Computed values

MN12-SX run on rock salt gallium nitride, Ag at the Ga position, on 1 of 16 sublattice sites (remark: doubtful) finished: calculated maximum bandgap in the neighbourhood of the Fermi energy = 0.933 eV, calculated occupied-unoccupied gap = 0.933 eV [measured: undoped GaN (P63mc): band gap 3.4 eV (bulk)]
evGW0@r2SCAN run on SrPbTeO₆ (P312), neutral O vacancy, 27-atom host supercell finished: calculated maximum bandgap in the neighbourhood of the Fermi energy = 3.811 eV, calculated occupied-unoccupied gap = 3.811 eV
HSE06 run on Ca2Ga2O5 (Ima2), Se substituting for O (6-fold site), 1 in 20 finished: calculated maximum bandgap in the neighbourhood of the Fermi energy = 3.319 eV, calculated occupied-unoccupied gap = 3.319 eV
HSE06 run on LaBi2AlO6 (R3), neutral Bi vacancy (site 1 of 2), 30-atom cell finished: calculated maximum bandgap in the neighbourhood of the Fermi energy = 2.376 eV, calculated occupied-unoccupied gap = 0.000 eV
r²SCAN run on Rb₂ZrCl₄Br₂ (C2/m) finished: calculated maximum bandgap in the neighbourhood of the Fermi energy = 3.563 eV, calculated occupied-unoccupied gap = 3.563 eV [measured: Rb2ZrCl4Br2 (alloy, Fm-3m): optical gap 3.78 eV (optical band gap)]
HSE06 run on Pb₆SnSe₄Te₃ (Cm), Al at the Pb position (site 3 of 6), on 1 of 18 sublattice sites finished: calculated maximum bandgap in the neighbourhood of the Fermi energy = 0.726 eV, calculated occupied-unoccupied gap = 0.000 eV
r²SCAN run on stannite Cu₂ZnSiTe₄ (I4̄2m), Sc at the Zn position, on 1 of 5 sublattice sites finished: calculated maximum bandgap in the neighbourhood of the Fermi energy = 0.556 eV, calculated occupied-unoccupied gap = 0.000 eV [measured: undoped Cu2ZnSiTe4 (stannite, I-42m): band gap 1.47 eV (300 K, direct)]
DD-r2SCANH run on CsPO₂H₂ (Pnma), N at the P position, on 1 of 8 sublattice sites finished: calculated maximum bandgap in the neighbourhood of the Fermi energy = 8.207 eV, calculated occupied-unoccupied gap = 8.207 eV
LC-ωPBE run on SrPdPt2O6 (Cmmm) finished: calculated maximum bandgap in the neighbourhood of the Fermi energy = 7.133 eV, calculated occupied-unoccupied gap = 7.133 eV
DD-r2SCANH run on Na₂ZnGe₂S₆ (Cc), Hg at the Na position (6-fold site), on 1 of 8 sublattice sites (remark: doubtful) finished: calculated maximum bandgap in the neighbourhood of the Fermi energy = 1.630 eV [measured: undoped Na2ZnGe2S6 (Cc): band gap 3.25 eV]
RS-DDH run on Sc₂In₃Ga₃N₈ (P3m1) finished: calculated maximum bandgap in the neighbourhood of the Fermi energy = 1.672 eV, calculated occupied-unoccupied gap = 1.672 eV
LDA run on SnGe5SeTe5 (Pm), Cu substituting for Sn, 1 in 4 finished: calculated maximum bandgap in the neighbourhood of the Fermi energy = 0.405 eV, calculated occupied-unoccupied gap = 0.000 eV
r2SCAN+D3(BJ) run on LiSrBi (Pnma), Ca at the Sr position, on 1 of 8 sublattice sites finished: calculated maximum bandgap in the neighbourhood of the Fermi energy = 0.911 eV, calculated occupied-unoccupied gap = 0.911 eV
r2SCAN+rVV10 run on YAlGeO₅ (Pbam) finished: calculated maximum bandgap in the neighbourhood of the Fermi energy = 4.817 eV, calculated occupied-unoccupied gap = 4.817 eV
r²SCAN run on germanium telluride, Br at the Te position (2-fold site) in a sheet, on 1 of 16 sublattice sites finished: calculated maximum bandgap in the neighbourhood of the Fermi energy = 0.358 eV, calculated occupied-unoccupied gap = 0.000 eV
HSE06 run on CaPb2O2Cl2, Sn substituting for Pb in a sheet, 1 in 10 finished: calculated maximum bandgap in the neighbourhood of the Fermi energy = 3.567 eV, calculated occupied-unoccupied gap = 3.567 eV
HSE06 run on SrBi2S4 (Cmcm), As substituting for S (next to 4 Bi), 1 in 16 (remark: doubtful: the cell's symmetry or starting geometry may have kept it from a lower structure) finished: calculated maximum bandgap in the neighbourhood of the Fermi energy = 0.808 eV, calculated occupied-unoccupied gap = 0.808 eV
HSE06+D3(BJ) run on HfZr₃S₄Se₄ (P3m1), neutral Se vacancy (next to 1 Hf and 2 Zr), 36-atom host supercell finished: calculated maximum bandgap in the neighbourhood of the Fermi energy = 1.617 eV, calculated occupied-unoccupied gap = 0.000 eV
PBEsol run on GaAl₃P₃As (Cm), Ge at the Ga position, on 1 of 4 sublattice sites (remark: doubtful: it relaxed to a cell whose proportions differ from the given one's by over 8%) finished: calculated maximum bandgap in the neighbourhood of the Fermi energy = 1.290 eV, calculated occupied-unoccupied gap = 0.000 eV
r²SCAN run on Ga₃AlB₄N₈ (Cm) finished: calculated maximum bandgap in the neighbourhood of the Fermi energy = 2.749 eV, calculated occupied-unoccupied gap = 2.749 eV
HSE06 run on 2H-aluminum nitride finished: calculated maximum bandgap in the neighbourhood of the Fermi energy = 5.597 eV, calculated occupied-unoccupied gap = 5.597 eV [measured: band gap 6.2 eV (wurtzite, 298 K)]
TASK run on tetragonal scheelite BVO, Nb at the Bi position, on 1 of 4 sublattice sites finished: calculated maximum bandgap in the neighbourhood of the Fermi energy = 1.813 eV, calculated occupied-unoccupied gap = 0.032 eV
r2SCAN+D4 run on Mg₂Cd₄Zn₂PTe₇ (R3m), mid pair finished: calculated maximum bandgap in the neighbourhood of the Fermi energy = 1.563 eV, calculated occupied-unoccupied gap = 0.000 eV
RS-DDH run on AgBGeO4 (I-4), neutral Ge vacancy, 28-atom cell finished: calculated maximum bandgap in the neighbourhood of the Fermi energy = 2.751 eV, calculated occupied-unoccupied gap = 0.000 eV, total magnetization of the cell = 2 μ_B, maximum atom-resolved spin moment = 0.389 μ_B